Simulation summary

LuSbTe (P4/nmm, #129), (001) slab | r2SCAN+rVV10 | E_surf 0.56 J m-2
magnesium pyrovanadate (P-1, #2) | r2SCAN | average volume per atom 12.1 Å³/atom; vs experiment: volume 12.13 Å³/atom (diffraction)
beta-MoB (Cmcm), (010) surface | r2SCAN+rVV10 | WF 4.68 eV
RbYS2 (R-3m, #166) | r2SCAN | theoretical density 3.61 g/cc | formation energy with respect to competing phases -200 meV per atom | cohesive energy per atom 4.85 eV atom⁻¹
Cs3TaSe4 (Pnma, #62), As_Se | the study of a defect (r2SCAN+rVV10, against HSE06's band edges) | ΔE_f of the defect at midgap under optimal growth conditions for its formation 1.07 eV | photon energy at the acceptor emission maximum 1.38 eV | classical capture barrier 1.17 eV
ThOsIrP2 (P4/nmm, #129), (001) slab | PET-MAD, on structures that it relaxed and DFT didn't (remark: on (001), nearest to P) | E_a(N2(g) dissociative adsorption, MLIP//MLIP) 2.70 eV | N2 dissociation TS energy from a machine-learning potential on structures it optimized 2.70 eV | dissociative adsorption energy of N2 with fragments on neighboring sites, relaxed and evaluated with a machine-learned potential 1.79 eV
CaBe2Sb2 (P-3m1, #164) | HSE06 | calculated min. direct gap 1.61 eV
Al24Ga24N48 doped with carbon | VASP (PBEsol, Makov-Payne) | (+/−) level depth -0.157 eV | correlation energy U of the defect center 0.400 eV | photoionization energy 1.04 eV
TlHf3S6 (P-62m, #189), (0001) slab | r2SCAN | WF 5.06 eV
sodium hexafluoroniobate(V) (R-3, #148) | r2SCAN | net magnetic moment μ 0.00 μB per atom
Sc2Ni2In (P4/mbm, #127) | r2SCAN | formation enthalpy -0.53 eV atom⁻¹
ZnIn2Te2O10 (Pbcn) | HSE06+D3 | net magnetic moment μ 0.00 μB per atom
TiNb5B6S6 (P31m) | r2SCAN | net magnetic moment μ 0.00 μB per atom
C-doped h-BN under an applied strain of (+2, +2)% with dopants on B sites (-1,0), (-1,1), (0,0), (0,1) and N sites (-1,-1), (-1,0), (0,-1), (0,0) | r2SCAN ΔSCF energy and orbital transition dipole, with a fixed refractive index | radiative decay time 3.86 ns
In3Zr4N3 (R-3m) | r2SCAN | formation enthalpy -1.24 eV atom⁻¹
Ba2CuO2Cl (R-3m, #166) | r2SCAN | formation enthalpy -2.36 eV atom⁻¹